DFT results

| Formula | Symmetry | System | measured | Functional | Remark | Result |
|---|---|---|---|---|---|---|
| rhombohedral CAsO₃ | No. 166 | - | - | MS-B86bl | doubtful: it includes the strain energy of another functional's geometry | energy of formation -0.7 eV/atom |
| cubic RbKBr₂ | No. 225 | - | - | revPBE0 | without LO-TO splitting | top optical phonon 76 cm-1 |
| L21 MnFe₂Si | - | +1.5% uniaxial strain parallel to [001] | - | PET-OMat-S (machine-learned potential) | - | lowest optical phonon at the zone centre (negative if imaginary) 256.2 cm⁻¹ |
| rhombohedral Cu₃AsSe₃S | No. 160 | 1 GPa | - | HSE | - | calculated band gap 0.0 eV |
| monoclinic lithium nickelate (LiNiO₂) | No. 14 | - | - | HSE | - | volume 8 Å³/atom |
| triclinic CuNb₂S₅O | No. 1 | - | - | r²SCAN | - | volume 21 Å³/atom |
| monoclinic Na₂Li₂PtO₄ | No. 12 | - | - | SevenNet-0 (machine-learned potential) | - | lowest optical phonon at the zone centre (negative if imaginary) 142.0 cm⁻¹ |
| tetragonal WPtCd | No. 129 | - | - | r²SCAN | - | bulk modulus 158 GPa |
| tetragonal WZnAl₂ | No. 119 | +2% (001) biaxial strain, out-of-plane dimension fixed | - | r²SCAN | - | mean distance to the nearest neighbour 2.671 Å; shortest distance from W to its first shell of neighbours 2.671 Å; longest distance from W to its first shell of neighbours 2.835 Å |
| orthorhombic Fe₄PdPt₃ | No. 21 | - | - | r²SCAN | - | density 13.65 g/cm³; mean distance to the nearest neighbour 2.660 Å; lattice constant a 5.326 Å; lattice constant b 7.849 Å; lattice constant c 5.323 Å; mean distance from Pt to its 12 nearest neighbours 2.701 Å |
| tetragonal HfW₂N | No. 129 | - | - | r²SCAN | without LO-TO splitting | top optical phonon 595 cm-1 |
| tetragonal TaRuCu₂ | No. 139 | - | - | HSE | - | density of states within about 0.2 eV of the Fermi level 0.331 states/eV per atom; mean Fermi velocity 4.975 10⁵ m/s |
| Zr2AuCu | Pmm2 | - | - | HSE | - | density of states within about 0.2 eV of the Fermi level 0.876 states/eV per atom; mean Fermi velocity 3.119 10⁵ m/s |
| trigonal W₂Mo₂Se₅Te₃ | No. 156 | - | - | revTPSS | doubtful: it includes the strain energy of another functional's geometry | energy of formation -0.4 eV/atom |
| rhombohedral Sc₄InAl₃N₈ | No. 160 | - | - | GGA-PBEsol | - | elastic constant C13 94.18 GPa; elastic constant C33 488.9 GPa; elastic constant C44 146.4 GPa; Poisson's ratio (Hill average) 0.217; longitudinal speed of sound in a polycrystal 9.313 km/s; transverse speed of sound in a polycrystal 5.598 km/s |
| rhombohedral Sc₃Pb₂ | No. 166 | - | - | r²SCAN | - | energy of formation -0.4 eV/atom |
| tetragonal K₄H₃F | No. 139 | 1.5 GPa | - | HSE06+BSE | - | binding energy of the lowest direct exciton 0.984 eV; energy of the lowest bright exciton 3.829 eV; refractive index at 589 nm with excitons 1.852 |
| trigonal Ga₂GeSb₂Te₇ | No. 164 | at the lattice parameters of Sc₂GeSb₂Te₇ | - | r²SCAN+rVV10 | doubtful | density of states within about 0.4 eV of the Fermi level 0.298 states/eV per atom |
| cubic gallium tantalate (GaTaO₄) | No. 216 | - | - | GGA-PBEsol | - | energy of formation -2.4 eV/atom |
| Hf2SnS3Se3 | R3 | - | - | TPSS | - | mean electron mass 0.54 m_e |
| Ga2AlBAs4 | P-42m | - | - | DFT-LDA | - | volume 20 Å³/atom |
| CoCN2 | P63/mmc | - | - | AM05 | - | volume 9 Å³/atom |
| orthorhombic YLa₂Al₂ | No. 65 | - | - | GGA-PBEsol | - | energy of formation -0.2 eV/atom |
| rhombohedral KSr₂O₆I | No. 148 | - | - | SevenNet-l3i5 (machine-learned potential) | - | elastic constant C44 16.90 GPa; Poisson's ratio (Hill average) 0.305; longitudinal speed of sound in a polycrystal 4.157 km/s; transverse speed of sound in a polycrystal 2.201 km/s; elastic Debye temperature 289.4 K |
| full-Heusler Co₂FeAl | - | biaxially strained by -3% in the (001) plane | - | PBEsol+DMFT | - | calculated band gap 0.0 eV |
| cubic magnesium iron hexahydride (Mg₂FeH₆) | No. 225 | - | volume = 7.38 Å³/atom (diffraction) | r²SCAN | - | volume 7 Å³/atom |
| triclinic As₄S₃O | No. 1 | biaxially strained by -1.5% in the (001) plane | - | DFT-LDA | - | volume 20 Å³/atom |
| monoclinic MgZn₂SbAs | No. 12 | - | - | r²SCAN | doubtful: it includes the strain energy of another functional's geometry | energy of formation -0.3 eV/atom |
| rhombohedral Ga₅PAsSb₃ | No. 160 | - | - | HSE | - | calculated band gap 0.0 eV |
| tetragonal SrZn₂P | No. 119 | - | - | GGA-PBEsol | - | volume 21 Å³/atom |
| RhCu2 | C2/m | - | - | r²SCAN | - | bulk modulus 195 GPa |
| monoclinic Ga₃Al₂Sb₅ | No. 5 | - | - | HSE | - | volume 29 Å³/atom |